Simulation summary

Compound & Symmetry & Case & Theory & Remark & Calculated band gap [eV] & observed \\
\hline
Mg$_2$SrP$_2$O$_8$ & P$\bar{3}$ & - & RS-DDH & - & 8.98 & - \\
AlGa$_2$N$_3$ & P3m1 & - & WC & - & 2.24 & AlGa2N3 (alloy, P63mc): band gap = 4.09 eV (film, photoluminescence peak) \\
NiCoLa$_2$O$_6$ & R$\bar{3}$ & applied [11$\bar{2}$0]–[1$\bar{1}$00] shear of +3.6% & r2SCAN+SOC & - & 0.34 & - \\
SrBa$_2$H$_3$O$_3$Br$_3$ & R3 & +2% uniaxial deformation along [11$\bar{2}$0], cell otherwise fixed & GGA-PBEsol & - & 4.03 & - \\
CaAuAs & P63mc & on the lattice of CaAuSb & HSE12 & - & 0.00 & - \\
AgLi$_4$Cl$_5$ & R3m & keeping the Li$_4$AgBr$_5$ lattice & PBE0-1/3 & - & 5.59 & - \\
V$_2$MgS$_6$ & C2/m & - & HSE & - & 1.47 & - \\
TiSiC$_2$ & P$\bar{4}$m2 & - & GGA-PBEsol & - & 0.22 & - \\
Al$_8$C$_2$S$_7$O & Cm & - & evGW0@r2SCAN & - & 3.65 & - \\
AlTi$_4$C$_2$Se & P$\bar{6}$m2 & - & r2SCAN+SOC & - & 0.00 & - \\
ordered Mg$_{0.25}$Zn$_{0.75}$Te & P$\bar{4}$3m & -1.5% (110) biaxial strain & evGW0@r2SCAN & - & 2.69 & unstrained Mg0.25Zn0.75Te (alloy, F-43m): band gap = 2.4 eV (UV-vis-NIR transmittance) \\
silver indium selenide & R$\bar{3}$m & +0.75% strain applied along the [1$\bar{1}$00] axis & HSE & doubtful & 0.61 & unstrained AgInSe2 (chalcopyrite, I-42d): band gap = 1.24 eV \\